Simulation summary

Q: What does r2SCAN meta-GGA give for K2Ag3BH4 in P3m1?
A: The density is 3.66 g/cm³, the energy above competing phases is 37 meV/atom, the cohesive energy is 2.82 eV/atom and the states at Fermi level is 0.16 per eV per atom.

Task: estimate the DFT (PBEsol) result for Ca2CoH6Rh in Fm-3m, #225.
Answer: volume 8.8 Å³ per atom

Task: estimate the r2SCAN meta-GGA result for B16CaHo3Ni4 in P4/nmm, #129.
Answer: energy of formation -0.60 eV per atom

Task: estimate the r²SCAN+rVV10 result for Ag3VO4 in I-42m.
Answer: mean electron mass 0.67 electron masses

Task: estimate the r2SCAN meta-GGA result for hexagonal LaBr3 in P63/m.
Answer: electronic permittivity by r2SCAN 4.20

Task: estimate the r2SCAN meta-GGA result for langbeinite-type Cs2Mg2O12W3.
Answer: energy of formation -2.56 eV per atom

Task: estimate the r2SCAN meta-GGA result for ThIn in Cmcm (remark: the magnetic order is undecided).
Answer: largest atomic moment 0.12 μB, magnetisation 0.06 T, size of the spin polarisation at Fermi level 32 % and lead of parallel spins over the best other order 3 meV per magnetic atom

Task: estimate the r2SCAN meta-GGA result for CuLiO3Ti2 in P4/mmm, #123 (wavelength: 633, thickness: 10).
Answer: contrast of the reflectance between polarisations at 633 nm 0 points

Task: estimate the r2SCAN meta-GGA result for Mo3Zn in Pm-3n, #223.
Answer: net moment 0.00 μB per atom

Task: estimate the HSE06 hybrid DFT result for CaCl2 in I41/amd, #141.
Answer: volume 31.6 Å³ per atom
In the lab, CaCl2 (Pnnm) shows a volume of 28.09 Å³/atom (diffraction).

Task: estimate the r2SCAN meta-GGA result for CIrTh in P42/mmc, #131.
Answer: net moment 0.00 μB per atom

Q: What does r²SCAN+rVV10 give for Ba3Cd4Mn2Sb6 in P-3m1, #164?
A: The mean electron mass is 0.14 electron masses.

Task: estimate the r²SCAN+rVV10 result for Ca2N2OTa in P-3m1, #164.
Answer: width of the clear window above the lowest plasmon 0.00 eV, width of the hyperbolic range of photon energy 1.08 eV, chroma C* 7, lightness L* 58, redness a* -6 and yellowness b* -4

Task: estimate the r2SCAN meta-GGA result for Cs2Li3MgAs2 in P3m1.
Answer: net moment 0.00 μB per atom

Q: What does r²SCAN+rVV10 give for Br6In3Li in Fm-3m, #225?
A: The density is 4.68 g/cm³, the energy above competing phases is 55 meV/atom and the cohesive energy is 2.84 eV/atom.

Task: estimate the r²SCAN+rVV10 result for CaGeSn3Te5 in Cm, #8.
Answer: hole mass in the heaviest direction 1.54 mₑ, holes' distance to the next band at their edge 0.67 eV, electrons' least distance to the next band, among the states near their edge 0.21 eV, holes' least distance to the next band, among the states near their edge 0.46 eV and greatest mass of either carrier in any direction 1.54 mₑ

Q: What does r²SCAN with independent particles and HSE06's gap, at long wavelengths give for SrCa2Mg6N6 in P-3m1?
A: The long-wave birefringence by independent particles is 0.083 and the long-wave refractive index by independent particles is 2.22.

Q: What does DFT (PBEsol) give for ThHS in P4/nmm?
A: The resistivity at 300 K of a square wire 8 nm wide is 36.1 μΩ cm.

Task: estimate the HSE06 hybrid DFT result for B2CaO4 in C2, #5.
Answer: calculated least direct gap 7.19 eV

Q: What does HSE06 hybrid DFT give for IO3Rb in R3m, #160?
A: The calculated least direct gap is 3.78 eV.
Measurements on IO3Rb (R3m) find an optical gap of 4.0 eV (at an unstated temperature).

Q: What does HSE06 hybrid DFT give for ThGeTe4 in Cmc21?
A: The calculated band gap is 1.25 eV.

Q: What does r2SCAN meta-GGA give for NaSb3Zn4 in P63/mmc, #194?
A: The volume is 24.9 Å³ per atom.
Experiment gives it a volume of 24.94 Å³/atom (295 K, diffraction).

Task: estimate the r2SCAN meta-GGA result for NiPS in Pmn21, #31 (remark: the magnetic order is undecided).
Answer: largest atomic moment 0.46 μB, magnetisation 0.15 T, size of the spin polarisation at Fermi level 9 % and lead of parallel spins over the best other order 3 meV per magnetic atom

Task: estimate the HSE06 hybrid DFT result for BeC2N4Zn in C222, #21.
Answer: calculated band gap 4.48 eV